Simulation summary

Measurements on VPd3 (I4/mmm) find a volume of 14.34 Å³/atom (diffraction). Calculations on VPd3 (space group Pm-3m) with PET-OMat-S (machine-learned potential) yield a volume of 14.8 Å³/atom.
With DFT (PBEsol), we obtain for MgCdInBi (space group Pmmm) a volume of 24.8 Å³/atom.
Calculations on KIrS2 (space group R-3m) with optB88-vdW yield a volume of 20.1 Å³/atom.
Calculations on L12 Ni3Ge (-1.5% equibiaxial strain in (111)) with r2SCAN meta-GGA yield a volume of 10.8 Å³/atom.